1. Ti2SiO6 in C2, -2% uniaxial strain along [001]: PBEsol average volume per atom 16.4 A^3/atom
2. MoAg in Cmmm, -1.6% biaxial strain in the (001) plane: LDA electronic density of states near the Fermi level (within about 0.2 eV) 0.611 states/eV per atom, mean magnitude of the group velocity on the Fermi surface 5.933 10⁵ m/s, strain energy Es 10.65 meV atom⁻¹, mean biaxial stress (tension positive) -7.143 GPa
3. AuCuSn2 in P-3m1, -1.5% uniaxial strain along [1-100]: PBEsol length of lattice vector a 4.196 Å, lattice constant c 5.240 Å, density 10.22 g/cm3, mean distance to the closest neighbouring atom 2.664 Å, shortest center-to-vertex distance in the Cu coordination polyhedron 2.620 Å, first-shell Cu bond distance (max.) 2.721 Å [lab value: unstrained AuCuSn2 (P-3m1): a = 4.26, c = 5.269 Å (single crystal, X-ray diffraction)]
4. Ba3ZrTi2O9 in Cmm2: r2SCAN length of lattice vector a 5.719 Å, unit cell dimension b 17.16 Å, lattice constant c 4.172 Å, density 6.026 g/cm3, mean distance to the closest neighbouring atom 2.117 Å
5. ScGa3O6 in R3: LDA (remark: doubtful: it includes the strain energy of another functional's geometry) ΔHf -2.65 eV atom⁻¹
6. moissanite-6H (silicon carbide), started as P63mc (form 2): GFN1-xTB (tight binding) E − E(P3m1) -495.8 meV atom⁻¹
7. InGaS3 in R3c, +3% biaxial strain in the (0001) plane: SevenNet-l3i5+D3(BJ) (machine-learned potential) lowest optical phonon frequency at Γ (imaginary shown as negative) 44.07 1/cm
8. SnGe3 in P63mc, +3% uniaxial strain along [0001]: GFN1-xTB (tight binding) strain energy Es 6.190 meV atom⁻¹, σ_uniaxial (tensile > 0) 2.478 GPa
9. RbCuO in I4/mmm, on the lattice of KCuO: PBEsol mean distance to the closest neighbouring atom 2.121 Å, average distance from the Rb site to its 4 nearest neighbors 2.747 Å
10. MnFe3 in P4/mmm: PET-OMat-S (machine-learned potential) ΔHf 0.05 eV atom⁻¹
11. wurtzite ZnS in P63mc: PBE lowest optical phonon frequency at Γ (imaginary shown as negative) 70.21 1/cm
12. ruthenium dioxide in I41/amd: r2SCAN average volume per atom 12.0 A^3/atom [lab value: RuO2 (P42/mnm): volume = 10.45 Å³/atom (diffraction)]
13. ZrVS3Se in P3m1: PBE+D3(BJ) (remark: doubtful) electronic density of states near the Fermi level (within about 0.2 eV) 0.288 states/eV per atom, spin polarization near the Fermi level 66.39 %
14. Hf2VN3 in P21/m, spins alternating (010) planes: PBEsol density 11.88 g/cm3, mean distance to the closest neighbouring atom 2.146 Å
15. hexagonal molybdenum phosphide, -1.6% biaxial strain in the (0001) plane: LDA electronic density of states near the Fermi level (within about 0.2 eV) 0.343 states/eV per atom, mean magnitude of the group velocity on the Fermi surface 6.916 10⁵ m/s, strain energy Es 9.409 meV atom⁻¹, mean biaxial stress (tension positive) -6.997 GPa
16. Fe3CoNi8 in Pmmm, -2.25% biaxial strain in the (100) plane: PBEsol first-shell Fe bond distance (max.) 2.473 Å, out-of-plane strain normal to (100) 2.527 %
17. CoNi2Cu in P4mm, -3% biaxial strain in the (001) plane: EAM (force field) strain energy Es 14.09 meV atom⁻¹, mean biaxial stress (tension positive) -7.176 GPa
18. As2AlNP2 in P3m1: MACE-MPA-0 (machine-learned potential) (remark: doubtful: it relaxed to a cell whose proportions differ from the given one's by over 8%) ΔHf 0.17 eV atom⁻¹
19. B2 PtTi in Pm-3m: PBEsol (remark: doubtful) electronic density of states near the Fermi level (within about 0.2 eV) 1.396 states/eV per atom
20. Zr2Br5Cl3 in P1, +2.4% biaxial strain in the (010) plane: LDA (remark: doubtful) hole effective mass mh* harmonically averaged over directions 1.433 m_0
21. L11 NiCu in R-3m, at 3 GPa: MACE-MPA-0 (machine-learned potential) lowest optical phonon frequency at Γ (imaginary shown as negative) 123.9 1/cm
22. CrTiN2 in P4/mmm, +1.2% uniaxial strain along [001]: PBEsol net magnetic moment μ 0.60 Bohr magnetons per atom
23. Zn2SnGeO6 in R3: PBEsol (remark: doubtful) hole effective mass mh* harmonically averaged over directions 2.586 m_0
24. SnSSe, sheet: LDA lowest optical phonon frequency at Γ (imaginary shown as negative) 141.6 1/cm